MS2 predicts that the point defect In_{Si} (next to 1 Ge and 3 Sn) in Si₂GeSn (space group P3m1) (x_In = 25%) has a density of states within about 0.4 eV of the Fermi level of 0.142 states/eV per atom. PBEsol gives In₂AlGaSn₈P₄ (space group P6̄m2) a density of states within about 0.4 eV of the Fermi level of 0.432 states/eV per atom and a highest zone-centre vibration of the computed cell of 229.6 cm⁻¹. PBEsol predicts that Hf substituting for Nb in NbPt2Si3 (space group Pmc21) (1 in 4) has a density of states within about 0.4 eV of the Fermi level of 0.332 states/eV per atom. LDA gives the point defect Ni_{Pd} in intermetallic Co₃Pd (space group Pmm2) (on 1 of 8 sublattice sites) a density of states within about 0.4 eV of the Fermi level of 0.943 states/eV per atom, a spin polarisation near the Fermi level of -54.00 %, a net spin moment of the cell of 42.61 μB and a largest spin moment on one atom of 1.725 μB. LDA gives cobalt tungsten phosphide (CoWP) (space group Pnma) a density of states within about 0.4 eV of the Fermi level of 0.640 states/eV per atom. PBE predicts that the point defect As_{O} (next to 3 W) in tungsten vanadium oxide (WVO₄) (space group P6̄m2) (on 1 of 16 sublattice sites) has a density of states within about 0.4 eV of the Fermi level of 0.352 states/eV per atom, a spin polarisation near the Fermi level of -23.07 %, a net spin moment of the cell of 2.087 μB and a largest spin moment on one atom of 0.653 μB. r²SCAN gives intermetallic Ti₄CoAl₇ (space group Pmmm) (remark: not the ground state) a density of states within about 0.4 eV of the Fermi level of 0.518 states/eV per atom, a spin polarisation near the Fermi level of -9.59 % and a largest spin moment on one atom of 1.689 μB. PBEsol predicts that the point defect O_{N} in TaMoCN (space group P6̄m2) (on 1 of 8 sublattice sites) has a density of states within about 0.4 eV of the Fermi level of 0.486 states/eV per atom. r²SCAN predicts that platinum silicide (Pt₂Si) (space group P6̄2m) has a density of states within about 0.4 eV of the Fermi level of 0.207 states/eV per atom. r²SCAN predicts that cobalt manganese tungsten phosphide (Co₂MnWP₂) (space group Pmn2₁) has a density of states within about 0.4 eV of the Fermi level of 0.462 states/eV per atom, a spin polarisation near the Fermi level of -3.74 % and a largest spin moment on one atom of 3.335 μB. SCAN predicts that C14 Laves phase TiFe₂ (remark: doubtful) has a density of states within about 0.4 eV of the Fermi level of 0.678 states/eV per atom, a spin polarisation near the Fermi level of -20.87 % and a largest spin moment on one atom of 2.397 μB. In experiments on it, the ordered moment is 1.4 μB (for Fe, the largest, on the 6h site, at 4 K). PBEsol gives W2MoGe2Si4 (space group Imm2) a density of states within about 0.4 eV of the Fermi level of 0.168 states/eV per atom. PBE gives W (space group Im3̄m) a density of states within about 0.4 eV of the Fermi level of 0.478 states/eV per atom, a shear modulus (Hill average) of 147.3 GPa, a Young's modulus (Hill average) of 380.5 GPa, an elastic constant C11 of 512.2 GPa, an elastic constant C12 of 200.9 GPa and an elastic constant C44 of 142.0 GPa. In the lab, it shows a shear modulus of 150 GPa, a Young's modulus of 400 GPa (bcc), a C11 of 501 GPa (bcc, single crystal, 298 K), a C12 of 204.4 GPa (single crystal, 300 K) and a C44 of 151.4 GPa (single crystal). LDA gives T2-V₅B₂Si a density of states within about 0.4 eV of the Fermi level of 0.461 states/eV per atom. PBE gives the point defect N_{O} (5-fold site) in strontium ruthenium oxide (SrRuO₃) (space group Cmcm) (x_N = 5.56%) a density of states within about 0.4 eV of the Fermi level of 0.623 states/eV per atom. PBE+D3(BJ) predicts that zirconium platinum selenide (ZrPtSe₄) (space group P3̄m1) has a density of states within about 0.4 eV of the Fermi level of 0.186 states/eV per atom.